First-principles data

crystal; space group; case; method; remark; result; measured
monoclinic SrAl₄O₇; C2/c; Y dopant on a Sr site (Y_Sr), 1 of 4 replaced; r²SCAN; -; "a-axis length 13.04 angstrom; b lattice parameter 9.004 angstrom; cell parameter along the c axis 5.527 angstrom; ⟨dNN⟩ (dopant site, 7-fold coordination) 2.443 angstrom; lattice volume change on a per-atom basis -1.090 %"; -
Ba4SbTe2Br; I4/mmm; (100) surface, 6.9 Å film; HSE06; -; electron affinity (EA) 2.09 eV; -
Ca2MnPd3As4; P-4m2; neutral Pd-on-As antisite (site 2 of 3), 30-atom cell; r²SCAN+rVV10; -; "near-Fermi-level density of states (DOS, window half-width ≈ 0.4 eV) 0.404 states/eV per atom; spin polarisation in the vicinity of the Fermi level 10.19 %; total spin moment per cell 11.96 μ_B; highest spin moment of any atom 4.074 μ_B"; -
Zr2Pd4ZnAl; P-3m1; -; r²SCAN; -; near-Fermi-level density of states (DOS, window half-width ≈ 0.4 eV) 0.551 states/eV per atom; -
trigonal Ta₃Nb₂C₂N₃; P3m1; Zr dopant on a Ta site (Zr_Ta) (site 1 of 3), 1 of 12 replaced; LDA; -; near-Fermi-level density of states (DOS, window half-width ≈ 0.4 eV) 0.464 states/eV per atom; -
monoclinic Sc₂Zr₃Ni₂; C2/m; -; PBEsol; -; atomic volume 19.1 Å^3/atom; -
monoclinic ZnGePAs; Cc; Se dopant on a P site (Se_P), 1 of 8 replaced; HSE06; -; "theoretical widest DOS gap near the Fermi level EF 1.249 eV; theoretical HOMO-LUMO gap 0.000 eV"; -
trigonal CoCuAl₄; P3m1; Si dopant on an Al site (Si_Al) (next to 9 Al and 3 Cu), 1 of 16 replaced; r²SCAN; -; "a-axis length 2.746 angstrom; cell parameter along the c axis 12.56 angstrom; ⟨dNN⟩ (dopant site, 12-fold coordination) 2.717 angstrom; lattice volume change on a per-atom basis -0.740 %"; -
orthorhombic ZrSnTe₄; Cmc2₁; -; PET-MAD-S 1.6+D3(BJ) (machine-learned potential); -; atomic volume 31.7 Å^3/atom; -
cubic V₃Co; Pm3̄n; Ca dopant on a vanadium site (Ca_V), 1 of 24 replaced; r²SCAN; -; near-Fermi-level density of states (DOS, window half-width ≈ 0.4 eV) 0.882 states/eV per atom; -
tetragonal VNbO₄; P4̄2₁m; H dopant on an O site (H_O) (next to 2 Nb and 1 V), x_H = 12.5%; r²SCAN; -; "a-axis length 4.713 angstrom; cell parameter along the c axis 6.056 angstrom; ⟨dNN⟩ (dopant site, 3-fold coordination) 2.132 angstrom; lattice volume change on a per-atom basis 1.773 %"; -
tetragonal AmOCl; P4/nmm; (100)-oriented surface, 3.9 Å slab; PBEsol; doubtful: the result may have an error that comes from the set-up or the analysis; highest spin moment of any atom 5.186 μ_B; -
tetragonal HfAg; P4/nmm; (001)-oriented surface, 13.1 Å slab; GAM; -; near-Fermi-level density of states (DOS, window half-width ≈ 0.2 eV) 1.254 states/eV per atom; -
Ca3Mg2Cu2P4; P-3m1; neutral Cu vacancy, 33-atom cell; PBEsol; doubtful; "total spin moment per cell 0.224 μ_B; highest spin moment of any atom 0.025 μ_B"; -
cubic UNi₄In; F4̄3m; Ge dopant on an In site (Ge_In), 1 of 4 replaced; PBEsol; -; "near-Fermi-level density of states (DOS, window half-width ≈ 0.4 eV) 1.515 states/eV per atom; highest spin moment of any atom 0.652 μ_B"; -
Mg2SeI2; R-3m; sheet, 2 layers; rev-vdW-DF2; -; theoretical lowest direct band-gap energy E_dir 2.896 eV; -
tetragonal CuAl₂O₄; I4₁/amd; P dopant on an Al site (P_Al), 1 of 8 replaced; r²SCAN; -; "near-Fermi-level density of states (DOS, window half-width ≈ 0.4 eV) 0.254 states/eV per atom; spin polarisation in the vicinity of the Fermi level -92.44 %; total spin moment per cell 2 μ_B; highest spin moment of any atom 0.438 μ_B"; -
monoclinic Ti₆PtNiSi₈; Pm; neutral Ti monovacancy (V_Ti) (site 6 of 6), 32-atom cell, μi = μi(pure element); optB86b-vdW; doubtful: it includes the strain energy of another functional's geometry; E_f 1.98 eV; -
tetragonal Ti₂CO; I4₁/amd; (110)-oriented surface, 7.5 Å slab; PBEsol; -; E_surf 2.92 J/m2; -
orthorhombic Cd₂ZnSe₃; Imm2; Cu dopant on a Cd site (Cu_Cd), 1 of 10 replaced; HSE06; -; "theoretical widest DOS gap near the Fermi level EF 1.491 eV; theoretical HOMO-LUMO gap 0.000 eV"; undoped Cd2ZnSe3 (alloy, P63mc): band gap = 1.99 eV (295 K, photoluminescence)
orthorhombic Zn₃SSeTe; Imm2; (100)-oriented surface, 6.0 Å slab; r²SCAN+D3(BJ); -; electron affinity (EA) 3.52 eV; -
monoclinic Sr₃Pd₇Si₂; C2/m; neutral Si monovacancy (V_Si), 36-atom cell, μi = μi(pure element); PBEsol; -; E_f 1.86 eV; -
trigonal HgZn₃STe₃; P3m1; neutral Zn monovacancy (V_Zn) (next to 4 Te), 32-atom supercell; HSE06; -; "theoretical widest DOS gap near the Fermi level EF 0.748 eV; theoretical HOMO-LUMO gap 0.000 eV"; -
orthorhombic Mg₂CdSe₂Te; Cmc2₁; (100)-oriented surface, 13.0 Å slab; HSEsol; -; theoretical lowest direct band-gap energy E_dir 2.991 eV; -